Calculated properties

Within PBEsol, MgCdCo₂Ni₂In₂ in P4̄m2, No. 115 ((1,1) superlattice) is found to have a magnetic moment of 0.11 μB per atom.
Pt₄CoNi in P4/nmm, No. 129 was studied in LDA, where its magnetic moment equals 0.60 μB per atom.
Within rev-vdW-DF2, ZrMnCoPb in F4̄3m, No. 216 (remark: not the ground state; doubtful: the cells may be in different spin or electronic states, so their differences needn't come from the stated change) is found to have a magnetic moment of 0.96 μB per atom.
Within PBEsol, RuPtCoNi₂Al₃ in R3m, No. 160 ((1,1) superlattice) is found to have a magnetic moment of 0.22 μB per atom.
Within HSE06, Ni₂Pd₂Au in Pmmn, No. 59 ((2,2) superlattice) is found to have a magnetic moment of 0.42 μB per atom.
Within r2SCAN, Ba₂Co₃Rh₃Pb₄ in P6/mmm, No. 191 ((2,2) superlattice) is found to have a magnetic moment of 0.29 μB per atom.
Within LDA (VWN), Cu3Au-type MnNi₃ is found to have a magnetic moment of 1.05 μB per atom. In the lab, it shows a saturation moment per atom of 1.015 μB (ordered, annealed 3 weeks at 470 C, extrapolated to infinite field and 0 K, specific magnetization).
Within BEEF-vdW, V2Ni3Pd3 in Pmmm (1 + 1 superlattice) is found to have a magnetic moment of 0.06 μB per atom.
Within GAM, FeCo2Ni2Pt in Amm2 (1 + 1 superlattice) is found to have a magnetic moment of 1.36 μB per atom.
Within PBEsol, VFe in Pm-3m is found to have a magnetic moment of 0.37 μB per atom. In the lab, it shows a saturation moment per atom of 0.41 μB (saturation magnetisation).
Within MS-PBEl, Cs2MoI3Br3 in P-3m1 (2 + 2 superlattice) is found to have a magnetic moment of 0.22 μB per atom.
Within LDA, MnVRh₂ in P4/mmm, No. 123 ((1,1) superlattice) (remark: not the ground state) is found to have a magnetic moment of 0.70 μB per atom.
Within v2-sregTM, TiFe4Zn in F-43m (remark: doubtful) is found to have a magnetic moment of 0.97 μB per atom.
Co2PdNi3 in P3m1 was studied in PBEsol, where its magnetic moment equals 0.94 μB per atom.
CrFePt₂ in Pmm2, No. 25 was studied in BEEF-vdW (remark: not the ground state), where its magnetic moment equals 1.73 μB per atom.
GdYIn₂Al₄ in P4/mmm, No. 123 ((1,1) superlattice) was studied in r2SCAN, where its magnetic moment equals 0.89 μB per atom.
Within PBEsol+SOC, Zn₂VSe₄ in I4̄, No. 82 is found to have a magnetic moment of 0.14 μB per atom.
FeNiGe2 in P6/mmm (1 + 1 superlattice) was studied in r2SCAN, where its magnetic moment equals 0.60 μB per atom.
Within PBEsol, TiWSi₂O₈ in Pmm2, No. 25 ((2,2) superlattice) is found to have a magnetic moment of 0.02 μB per atom.
Pu₂Ir₃Rh₃B₄ in P6/mmm, No. 191 ((1,1) superlattice) was studied in r2SCAN (remark: doubtful: differences from other cells or methods may come from unequal k-meshes, smearings or other settings), where its magnetic moment equals 0.89 μB per atom.
Within SCAN+rVV10, SrFeO₂ in Cmcm, No. 63 is found to have a magnetic moment of 1.00 μB per atom.
Within LDA, Co₂NiAl in Fm3̄m, No. 225 is found to have a magnetic moment of 0.57 μB per atom.